crystal & space group & system & theory & result & expt. \\
\hline
cubic NbSi & No. 198 & neutral niobium vacancy, 32-atom cell & HSE12 & mean density of states in a window of roughly ±0.4 eV centred on EF 0.373 states/eV per atom & - \\
orthorhombic TaNbNi & No. 69 & palladium dopant on a nickel site, 1 in 12 & HSE06 & mean density of states in a window of roughly ±0.4 eV centred on EF 0.721 states/eV per atom & - \\
hexagonal ScCuIn & No. 194 & hafnium dopant on a scandium site, 1 in 12 & SCAN+rVV10 & mean density of states in a window of roughly ±0.4 eV centred on EF 0.613 states/eV per atom & - \\
orthorhombic HfZr19Ga12O4 & No. 38 & - & HSE06 & mean density of states in a window of roughly ±0.4 eV centred on EF 0.422 states/eV per atom & - \\
Sc4VRu5 & P4/mmm & neutral Ru-on-V antisite, 40-atom cell & GGA-PBEsol & mean density of states in a window of roughly ±0.4 eV centred on EF 0.749 states/eV per atom & - \\
tetragonal CaMg4Sn3 & No. 123 & cadmium dopant on a magnesium site, 12.5% Cd & r²SCAN & mean density of states in a window of roughly ±0.4 eV centred on EF 0.203 states/eV per atom & - \\
rhombohedral Zr3TaN4 & No. 166 & neutral nitrogen vacancy (next to 6 Zr), 32-atom cell & r²SCAN & mean density of states in a window of roughly ±0.4 eV centred on EF 0.349 states/eV per atom & - \\
Eu2Se3S & Imm2 & - & GGA-PBEsol & mean density of states in a window of roughly ±0.4 eV centred on EF 1.639 states/eV per atom; spin polarization near EF 87.26 %; largest atomic spin magnetic moment 6.280 μ_B; alloy formation enthalpy from the Immm parent compounds EuSe2 and EuS2 21.65 meV/atom & - \\
tetragonal CaHfAg2Sb4 & No. 99 & neutral interstitial calcium, 32-atom cell & GGA-PBEsol & mean density of states in a window of roughly ±0.4 eV centred on EF 0.312 states/eV per atom & - \\
tetragonal CaPd2PAs & No. 107 & tin dopant on an arsenic site, 1 in 9 & r²SCAN & mean density of states in a window of roughly ±0.4 eV centred on EF 0.391 states/eV per atom & - \\
orthorhombic Sr2Cu4AlGe3 & No. 21 & - & HSE06 & mean density of states in a window of roughly ±0.4 eV centred on EF 0.360 states/eV per atom & - \\
orthorhombic La2Ni3RhGe4 & No. 21 & - & HSE06 & mean density of states in a window of roughly ±0.4 eV centred on EF 0.462 states/eV per atom & - \\
rhombohedral Ti2CSb & No. 166 & - & PBEsol+U & mean density of states in a window of roughly ±0.4 eV centred on EF 0.801 states/eV per atom & - \\
hexagonal UPtAl & No. 189 & - & HISS & mean density of states in a window of roughly ±0.4 eV centred on EF 0.401 states/eV per atom; spin polarization near EF 10.39 %; largest atomic spin magnetic moment 2.005 μ_B & ordered moment = 1.16 μB (for U, 2 K, polarized neutron diffraction) \\
trigonal Ti2NbRu6Al3 & No. 164 & neutral aluminum antisite on the ruthenium site (next to 4 Al, 1 Nb and 3 Ti), 36-atom cell & r²SCAN & mean density of states in a window of roughly ±0.4 eV centred on EF 0.447 states/eV per atom & - \\
cubic CaMgAl4 & No. 216 & cadmium dopant on an aluminum site, 6.25% Cd & HISS+SOC & mean density of states in a window of roughly ±0.4 eV centred on EF 0.432 states/eV per atom & - \\